## cubic CsSnCl3 in Pm-3m
HSE06@PBE results
computed smallest direct gap: 1.323 eV
experiment: band gap 2.83 eV (cubic perovskite, powder, 300 K, UV-visible diffuse reflectance)

## Ba2ZrPbO6 in #123
RPBE results
computed smallest direct gap: 0.948 eV